DFT results

rVV10 run on TiZr3SSe7 [P3m1], +3.6% isotropic strain within the (0001) plane finished: volume = 26.0 Å³/atom
Stillinger-Weber (force field) run on Cd5Zn3S7Te [Cm] finished: volume = 23.9 Å³/atom
MACE-MPA-0 (machine-learned potential) run on Ba3Sn2O7 [Cmmm] finished: volume = 16.7 Å³/atom
DFT-r2SCAN run on Mg3Y4Co2 [P2/m], uniaxially strained by +0.75% along [100] finished: volume = 24.0 Å³/atom
SevenNet-0+D3(BJ) (machine-learned potential) run on Cd5HgS5Te [P3m1], at 8 GPa finished: volume = 23.9 Å³/atom
DFT-PBEsol run on NiAgCu2 [P2/m] finished: volume = 12.5 Å³/atom
PET-MAD-S 1.6+D3(BJ) (machine-learned potential) run on C16H22Br6F2As2Sn [P-1] finished: volume = 13.7 Å³/atom
TM run on SnPb3STe3 [P3m1] (remark: doubtful: the cell isn't fully relaxed) finished: volume = 39.2 Å³/atom
DFT-r2SCAN run on Ga8Si3GeO4 [C2] finished: volume = 16.7 Å³/atom
BEEF-vdW run on Ru2Al3 [I4/mmm] finished: volume = 13.9 Å³/atom
PET-OMAD-S (machine-learned potential) run on Pb2Pt2SSe3 [P4mm] finished: volume = 22.0 Å³/atom
SG4 run on WMoPd4 [P4/mmm] finished: volume = 14.7 Å³/atom
DFT-HSE06 run on SrLuF5 [Immm] finished: volume = 19.5 Å³/atom
DFT-r2SCAN run on LiGaS2 (lithium thiogallate) [I-42d] finished: volume = 20.2 Å³/atom; vs observed: LiGaS2 (Pna21): volume 19.90 Å³/atom (diffraction)
r2SCAN+D3(BJ) run on C26H18Se2 [P-1] finished: volume = 10.4 Å³/atom; vs observed: volume 11.06 Å³/atom (292 K, diffraction)
DFT-HSE06 run on Rb2CaBr4 [I4/mmm] finished: volume = 40.0 Å³/atom
DFT-r2SCAN run on Sc2C (discandium carbide) [P-3m1], pressure: 16 GPa finished: volume = 15.6 Å³/atom
DFT (LDA) run on Sc5Zn4Al [P4/mmm] finished: volume = 17.5 Å³/atom
DFT-r2SCAN run on ZrCo6Ge4Si2 [P-6m2], +1% isotropic strain within the (0001) plane finished: volume = 12.7 Å³/atom
SOGGA run on Ag2GeS3 [Cmc2_1], uniaxially strained by -3.6% along [010] finished: volume = 21.1 Å³/atom; vs observed: unstrained Ag2GeS3 (Cmc21): volume 22.06 Å³/atom (diffraction)
PET-OMat-S (machine-learned potential) run on NdMgPO [R-3m], +1.6% isotropic strain within the (11-20) plane finished: volume = 19.6 Å³/atom
DFT-PBEsol run on MoWPt4 [C2/m], +1.6% isotropic strain within the (100) plane finished: volume = 15.2 Å³/atom
SOGGA11 run on Zr3AlP [Cmcm] finished: volume = 21.1 Å³/atom
DFT-PBEsol run on Sc6AlGaO [I-4m2] finished: volume = 18.3 Å³/atom